First-principles data

BaLaNi2S6 (Fm-3m) / PET-OMat-S (machine-learned potential) / shear modulus (Hill average): 18.10 GPa / Young's modulus (Hill average): 50.62 GPa / elastic constant C11: 128.7 GPa / elastic constant C12: 60.20 GPa / elastic constant C44: 11.46 GPa / Poisson's ratio (Hill average): 0.398
ordered Mg0.75Zn0.25O (P4/mmm) / LDA / shear modulus (Hill average): 123.1 GPa / Young's modulus (Hill average): 297.7 GPa / elastic constant C11: 339.6 GPa / elastic constant C12: 69.67 GPa / elastic constant C13: 100.1 GPa
cubic HfO2 (Fm-3m) / PBE / shear modulus (Hill average): 113.0 GPa / Young's modulus (Hill average): 295.0 GPa / elastic constant C11: 563.8 GPa / elastic constant C12: 96.25 GPa / elastic constant C44: 66.23 GPa [measured: HfO2 (P21/c): shear modulus 109.2 GPa (powder, sonic resonance at room temperature), Young's modulus 283.6 GPa (powder, sonic resonance at room temperature)]
LaRh2InPb (I4mm) / MACE-MPA-0 (machine-learned potential) / shear modulus (Hill average): 12.58 GPa / Young's modulus (Hill average): 35.85 GPa / elastic constant C11: 84.70 GPa / elastic constant C12: 72.33 GPa / elastic constant C13: 74.44 GPa / elastic constant C33: 114.9 GPa